Computed values

| Formula | Symmetry | Case | Functional | Cell volume per atom [Å3/atom] | measured |
|---|---|---|---|---|---|
| Ba7YW8O32 | No. 5 | - | B3LYP | 16.8 | - |
| CsSc3Te4 | P63/mmc | - | DFT (r2SCAN) | 30.5 | - |
| ilmenite-type LiNbO3 | R-3 | no spin | r²SCAN+rVV10 | 11.0 | LiNbO3 (R-3): volume = 11.26 Å³/atom (diffraction) |
| Li2CdGeS4 | Pmn21 | - | hybrid DFT (HSE06) | 21.3 | volume = 21.10 Å³/atom (296 K, diffraction) |
| LaGd15Bi16O48 | No. 146 | - | DFT (r2SCAN) | 16.0 | - |
| Ag2Al5 | No. 166 | - | DFT (r2SCAN) | 16.3 | - |
| Ba3Ir(CN)3 | No. 176 | - | DFT (r2SCAN) | 21.5 | - |
| Pu4Ru7Ge6 | No. 229 | - | DFT (r2SCAN) | 17.1 | - |
| Mg16Ta7NbN24 | No. 6 | - | r²SCANh | 13.1 | - |
| CdZn11Mo12O48 | No. 5 | - | r²SCANh | 11.0 | - |
| Sc6O | P-31m | - | DFT-PBEsol | 20.1 | - |
| Mn3Al9Ge | No. 194 | - | DFT (r2SCAN) | 14.7 | - |